Simulation summary

Ga2NiCoZrSc [Pmn2_1, orthorhombic], no spin / PBE / bulk modulus 127 GPa
GaLiO2 [Pmc2_1, orthorhombic] / r2SCAN / bulk modulus 101 GPa
CoNbB [P4/nmm, tetragonal] / r2SCAN / bulk modulus 265 GPa
RhHf [Cmcm, orthorhombic] / PBE / bulk modulus 170 GPa
ThNF [R-3m, rhombohedral] / r2SCAN+rVV10 / bulk modulus 154 GPa
AlBO3 [C2/c, monoclinic] / r2SCAN / bulk modulus 265 GPa; vs experiment: AlBO3 (R-3c): bulk modulus = 207.2 GPa (synchrotron powder XRD in a diamond anvil cell at room temperature)
Gd3ZrAs4 [Pm-3m] / r2SCAN / bulk modulus 88 GPa
RbSnIO6 [P6322] / r2SCAN+rVV10 / bulk modulus 57 GPa
WMoC [Pca21] / r2SCAN / bulk modulus 330 GPa
In2TlRb2 [I4/mmm, tetragonal] / r2SCAN+rVV10 / bulk modulus 21 GPa
Ru9Hf [Pmma, orthorhombic] / r2SCAN / bulk modulus 292 GPa
BeLi2Cl4 [Fd-3m, cubic] / r2SCAN / bulk modulus 38 GPa